First-principles data

According to r²SCAN, anti-Th3P4-type Pr4As3 has a mean atomic volume of 27 Å³ per atom.
At the r²SCAN+rVV10 level, SnN2H2 (I-42d, #122) shows a mean atomic volume of 14 Å³ per atom.
According to HSE06, CuAgSe (Cmcm, #63) (remark: without LO-TO splitting) has a highest-frequency Γ mode without LO–TO splitting of 220 cm^-1.
At the r²SCAN level, IrLi3 (Fm-3m, #225) shows a crystallographic density Dx of 6.80 g cm⁻³, an energy above the convex hull of competing phases of 271 meV atom⁻¹, a cohesion energy of 2.89 eV/atom and a total DOS at the Fermi energy of 0.16 per eV per atom.
At the the Bethe-Salpeter equation (on r²SCAN's bands) level, MgHgCl3 (Immm) shows a lowest singlet exciton binding energy from the Bethe–Salpeter equation of 0.444 eV, a first bright exciton energy above S1 of 0.000 meV, an energy of the first non-dark singlet exciton relative to the lowest singlet of 0.000 meV, a total oscillator strength f_tot of the first bright exciton of 1.85 per nm³, an oscillator strength f of the lowest-energy bright exciton, maximized over light polarization of 5.5 per nm³ and an energy of the lowest singlet exciton relative to the lowest triplet of 269.6 meV.
According to r²SCAN, PdMgLi2O3 (Pmmn, #59) has a thermal-conductivity-weighted median phonon mean free path at 300 K from r2SCAN BTE calculations of 20.9 nm, an average lattice thermal conductivity κL at 300 K without isotope scattering (Boltzmann transport equation, r2SCAN) of 13.00 W/mK and a four-phonon scattering rate of heat-carrying phonons normalized to their total rate at 300 K (Boltzmann equation, r2SCAN functional) of 7 %.
At the HSE06 level, CuNd2RbS4 (Cmcm, #63) (remark: 4f levels left out) shows a computed Eg of 1.8 eV.
At the r²SCAN level, CuPdLi5Si2 (P3m1, #156) shows an E_form of -0.4 eV/atom.
According to r²SCAN+U, CoLiO2 (P-3m1, #164) has a high-frequency dielectric constant of 5.29, a lowest optical phonon frequency of 162 cm^-1, a maximum zone-center phonon frequency with LO-TO splitting of 716 cm^-1 and a Li vibrational wavenumber (in phase with its own images) of 345 cm^-1.
At the r²SCAN level, PbF2 (Pmn21, #31) shows a crystallographic density Dx of 8.53 g cm⁻³ and a cohesion energy of 4.06 eV/atom. When PbF2 (phase not stated) is measured, the density is 8.44 g/cm³ (298 K) and the cohesive energy is 3.51 eV per atom (heats of formation).
At the r²SCAN, from the optical spectrum level, CrB-type VB shows a free-carrier plasma frequency ωp of 4.12 eV.
According to r²SCAN, RbCaICl2 (Cmcm) has a total magnetic moment per atom of 0.0 μ_B/atom.
According to AMSET (r²SCAN's bands fitted to HSE06's, with spin-orbit coupling), BiMgBaCl (P4/nmm, #129) (temperature: 300, bands: hse06, carriers: electrons, doping: 19) has an n-type Seebeck coefficient S (10¹⁹ cm⁻³, 300 K, AMSET) of -284 μV/K.
According to PBEsol, ThS (P63/mmc, #194) has a computed Eg of 0.0 eV. In experiments on ThS (Fm-3m), the band gap is 0 eV (a metal, no gap).
At the r²SCAN level, Cu2ZrLi (Fm-3m, #225) shows a crystallographic density Dx of 6.22 g cm⁻³, a cohesion energy of 3.78 eV/atom and a total DOS at the Fermi energy of 0.93 per eV per atom.
According to r²SCAN+rVV10, Sn4CaLi4Te7 (P21/m, #11) has a mean atomic volume of 29 Å³ per atom.
According to HSE06, beta-TaLi3O4 has a computed direct band gap of 6.29 eV. In the lab, it shows a smallest direct gap of 4.85 eV (diffuse reflectance).
According to HSE06, KTlTe2 (R-3m) has a computed Eg of 0.1 eV.
According to Boltzmann equation in PET-MAD, on a structure that the potential relaxed and DFT didn't, GaAgCs4Te4 (I222, #23) (temperature: 300) has a direction-averaged lattice thermal conductivity at 300 K from the phonon BTE with a machine-learning interatomic potential of 0.42 W/mK, a MLIP-BTE lattice thermal conductivity κL in the best-conducting direction at 300 K of 0.60 W/mK, a lowest directional lattice thermal conductivity at 300 K from the Boltzmann transport equation with a machine-learning interatomic potential of 0.27 W/mK, a max-to-min anisotropy ratio of the phonon thermal conductivity at 300 K from BTE calculations with a machine-learned force field of 2.25, an average isotopically pure lattice thermal conductivity at 300 K (BTE, machine-learning potential) of 0.42 W/mK and a mean frequency-normalised phonon linewidth at 300 K from MLIP-based Boltzmann transport of 5.9 %.
At the a learned potential, at 300 K with vibrations, on a structure that the potential relaxed and DFT didn't level, CrCoLi2O4 (P2/m, #10) shows a volume at 300 K from a machine-learned potential including vibrational effects of 8.39 Å³ per atom.
According to r²SCAN, Ta3Ca2LiO10 (I-4m2, #119) has an average electron effective mass of 0.44 m₀.
According to PBEsol, Ba2YCu3O7 (Pmmm) (wavelength: 633, thickness: 10) has a yellowness (b*) of 4, a chroma of 4, a fraction of incident solar radiation absorbed by a flat surface of 63 %, a visible light transmittance of a film 10 nm thick of 65 %, a width of the energy window where the principal components of Re ε differ in sign of 0.43 eV and a variation of reflectance R with polarisation at 633 nm of 22 points.
At the r²SCAN+rVV10 level, Cs2TlCdBr2Cl4 (P4/mmm) (no spin) shows an E_form of -1.6 eV/atom.
At the r²SCAN+rVV10 level, YTe (P-6m2, #187) shows an E_form of -1.6 eV/atom.
According to r²SCAN, from the Fermi surface, BiHfMg (P4/nmm, #129) has a ⟨ħω_p⟩ of 3.07 eV.
At the r²SCAN+rVV10 level, Bi2TeSeS (R3m) shows a mean atomic volume of 30 Å³ per atom.
At the PBEsol level, GaMgLi (P3m1, #156) shows an E_form of -0.2 eV/atom.
According to r²SCAN, TiS2C2N2Cl2 (P-1, #2) has a high-frequency dielectric constant of 5.46.
According to r²SCAN+rVV10, SnCdTl2Te4 (I-42m, #121) has a mean atomic volume of 33 Å³ per atom. Experimentally, it has a volume of 32.02 Å³/atom (175 K, diffraction).
According to r²SCAN, averaged at 300 K, GaOI (Pca21) has an avg. mh* of 1.05 m₀.
According to r²SCAN+rVV10, Ra2AgLiF6 (Fm-3m, #225) has an E_form of -3.3 eV/atom.
At the r²SCAN+D4 level, ThGeTe (I4/mmm, #139) shows a total magnetic moment per atom of 0.0 μ_B/atom.